Computed values

With r2SCAN, we obtain for MnFeAl2 [P4/mmm] a density of 5.12 g/cm³, an energy above competing phases of -19 meV/atom, a cohesive energy of 4.07 eV/atom and a states at Fermi level of 0.46 per eV per atom.
Calculations on CdBaAsF [P4/nmm] with r²SCAN+rVV10 yield a volume of 23.0 Å³ per atom.
With r2SCAN, we obtain for VTi₂C₃ [P-3m1] (spin-orbit: if heavy) a phonon-limited resistivity at 300 K along the best direction in r2SCAN, with any correction for spin-orbit coupling of 28.73 μΩ cm, a ratio of the highest to the lowest resistivity by direction in r2SCAN, with any correction for spin-orbit coupling of 1.21, a phonon-limited resistivity at 77 K by Ziman's formula in r2SCAN, with any correction for spin-orbit coupling of 2.18 μΩ cm, a rise of the phonon-limited resistivity with temperature at 300 K in r2SCAN, with any correction for spin-orbit coupling of 0.475 % per K, a Drude lifetime of the electrons at 300 K in r2SCAN, with any correction for spin-orbit coupling of 8.6 fs and a plasma energy in r2SCAN, with any correction for spin-orbit coupling of 4.17 eV.
Calculations on a Ga₃SiCN₃(001) slab [Pm] with r2SCAN (remark: may be polar) yield a surface energy of 2.17 J/m².
Calculations on BiAsO4 [P21/c] with BSE on r²SCAN yield a linear dichroism of the O K edge of 1.84 Mb and a depth of the O K edge's first peak under the conduction band by the Bethe-Salpeter equation of 0.1 eV.
With r2SCAN, we obtain for TbCuO2 [R-3m] a bulk modulus of 130 GPa.
Calculations on PdSr₂O₃ [Immm] with HSE06 yield a computed least direct gap of 2.29 eV and a computed band gap with spin-orbit coupling of 2.04 eV.
Calculations on BaCl₂O₈ [Fddd] with r²SCAN+rVV10 yield a formation energy of -0.82 eV per atom. As measured, BaCl2O8 (phase not stated) has a formation enthalpy of -806.8 kJ/mol (298.15 K).
Calculations on a CaIrO3-type Fe₂O₃(011) slab with r²SCAN+U yield an ionization energy of 6.82 eV. Measurements on Fe2O3 (hematite (alpha, corundum type), R-3c) find an ionisation energy of 6.6 eV (film, photoelectron spectroscopy).
Calculations on ZrMgN₂ [I4₁/amd] with r2SCAN yield a density of 5.22 g/cm³, an energy above competing phases of -111 meV/atom and a cohesive energy of 5.85 eV/atom.
With r2SCAN, we obtain for CrSbO₄ [I4₁md] a free path beyond which half of the heat is carried at 300 K by the Boltzmann equation in r2SCAN of 130.7 nm and a share of the heat-carrying phonons' scattering that is by four-phonon collisions at 300 K by the Boltzmann equation in r2SCAN of 2.3 %.
Calculations on chalcopyrite SnCdP₂ [I-42d] (temperature: 300, grain: 1) with Boltzmann equation in r²SCAN+rVV10 yield a mean lattice thermal conductivity at 300 K by the Boltzmann equation in r2SCAN of 16.84 W/(m K), a lattice thermal conductivity in its worst direction at 300 K by the Boltzmann equation in r2SCAN of 16.77 W/(m K), a ratio of the best direction's lattice thermal conductivity to the worst's at 300 K by the Boltzmann equation in r2SCAN of 1.01, a mean width of the phonons, as a share of their frequency, at 300 K by the Boltzmann equation in r2SCAN of 0.48 %, a share of the lattice thermal conductivity that is tunnelling between modes at 300 K by the Boltzmann equation in r2SCAN of 0.60 % and a mean lattice thermal conductivity in grains of 1 nm at 300 K by the Boltzmann equation in r2SCAN of 0.418 W/(m K). Experimentally, SnCdP2 (I-42d) has a thermal conductivity of 14 W/(m K) (chalcopyrite, 300 K).